At the DFT (PBEsol) level, Ag5NiSn2 [Pmm2, no. 25] shows a Debye temperature from elastic constants of 228.1 K.
According to GFN1-xTB (tight binding), Ga6AlN7 [C2/m, no. 12] ((100) biaxial strain, ε∥ = +1%, ε⊥ = 0) (remark: doubtful: it relaxed to a cell whose proportions differ from the given one's by over 8%) has a total energy per atom referenced to zero strain of 1.748 meV per atom and an average in-plane stress (σxx + σyy)/2 (tensile > 0) of 2.399 GPa.
According to optB88-vdW, Mo3ReS5Se3 [P3m1, no. 156] has a density of electronic states g(E) within roughly 0.4 eV on either side of the Fermi level of 0.253 states/eV per atom and a highest spin magnetic moment among all atomic sites of 0.001 Bohr magnetons.
At the DFT (r2SCAN) level, RuCoSi4 [R-3m] (at 10 GPa) shows a relative volume change of -4.646 %.
At the MACE-MPA-0 (machine-learned potential) level, M'-type gadolinium tantalate shows an average volume per atom of 13.0 Å³ per atom. Experiment gives it a volume of 12.61 Å³/atom (diffraction).
At the HSE06@PBE level, GaAlO3 [R-3] (+1.5% biaxial strain in the (0001) plane, other dimensions held) shows a calculated minimum direct energy gap of 5.108 eV. In the lab, GaAlO3 (alloy, R-3c) shows a band gap of 6.45 eV (film, XPS energy-loss onset).
At the DFT (PBEsol) level, LaB6 (lanthanum hexaboride) [Pm-3m, no. 221] shows an average volume per atom of 10.1 Å³ per atom. When it is measured, the volume is 10.26 Å³/atom (diffraction).
According to DFT (PBEsol), CoNiGeSi [P21] (+1% uniaxial strain along [010]) has an average volume per atom of 11.5 Å³ per atom.
According to LAK, HfNb2CrC4 [R3m] (remark: doubtful: the run may have ended in a false, metastable or unconverged electronic or spin state) has a net magnetization of 0.03 μ_B/atom.
At the SCC-DFTB (tight binding) level, silicon-III shows an average volume per atom of 18.5 Å³ per atom. In the lab, Si (Ia-3) shows a volume of 18.26 Å³/atom (diffraction).
At the DFT (PBE) level, Cd2SSe [P3m1, no. 156] (+3% strain along the [0001] axis, no transverse cell relaxation) shows a mean nearest-neighbour distance of 2.630 Å, a shortest Se–neighbor distance in the first coordination shell of 2.680 Å and a longest Se–neighbour distance in the first coordination sphere of 2.733 Å.
According to revTPSS, TaMo3S8 [P-6m2] (-1.5% biaxial strain in the (0001) plane) has a density of electronic states g(E) within roughly 0.4 eV on either side of the Fermi level of 0.170 states/eV per atom.
At the GFN1-xTB (tight binding) level, TaTi4C5 [I4/mmm, no. 139] (+0.8% (100) biaxial strain) shows an average in-plane stress (σxx + σyy)/2 (tensile > 0) of 4.270 GPa.
At the DFT (PBEsol) level, ZB gallium arsenide (remark: without LO-TO splitting) shows a highest Γ-point phonon frequency of 262 cm-1. When it is measured, the highest zone-centre phonon is 269.1 cm⁻¹ (polycrystal, 295 K, micro-Raman).
According to DFT (PBEsol), TaNbSb2 [Imm2, no. 44] (+0.8% (100) biaxial strain) has a total energy per atom referenced to zero strain of 0.869 meV per atom and an average in-plane stress (σxx + σyy)/2 (tensile > 0) of 1.030 GPa.
At the DFT (PBE) level, Ge2AlTaO6 [Fm-3m, no. 225] shows an effective mass of electrons of 0.28 m0.
At the DFT (PBE) level, BaSrHf2O6 [P4/mmm, no. 123] shows an E_f of -3.38 eV per atom.
At the WC level, SnPtS4 [P3m1] (+1.6% biaxial strain in the (0001) plane) shows a calculated band gap of 0.50 eV.
According to MACE-MPA-0+D3(BJ) (machine-learned potential), Li3NO4 [Pnma, no. 62] has a GH of 37.34 GPa, a polycrystalline Young's modulus (Hill) of 94.22 GPa, a Poisson's ratio (Voigt–Reuss–Hill average) of 0.262, a longitudinal wave velocity of the polycrystalline aggregate of 7.195 km/s, a vt (polycrystal) of 4.087 km/s and a Debye temperature from elastic constants of 646.1 K.
According to WC, rocksalt titanium nitride has a density of electronic states g(E) within roughly 0.2 eV on either side of the Fermi level of 0.404 states/eV per atom and an average band velocity magnitude at EF of 7.304 10⁵ m/s.
At the PBE+U level, Mn9Ni3O16 [C2, no. 5] shows an E_f of -1.83 eV per atom.
At the DFT (PBEsol) level, PtPb4 [P4/nbm, no. 125] (at 1.5 GPa) shows a relative volume change of -2.395 %.
According to DFT (PBEsol), Hg2FI [I4mm] has a hole effective mass mh* harmonically averaged over directions of 0.655 m0.
According to rev-vdW-DF2, WZrS2Se2 [P3m1, no. 156] has a crystallographic density Dx of 6.468 g cm⁻³, a mean nearest-neighbour distance of 2.539 Å, a cell length a of 3.416 Å, a lattice constant c of 12.63 Å and a ⟨d⟩ from the Zr site to its 6 NNs of 2.601 Å.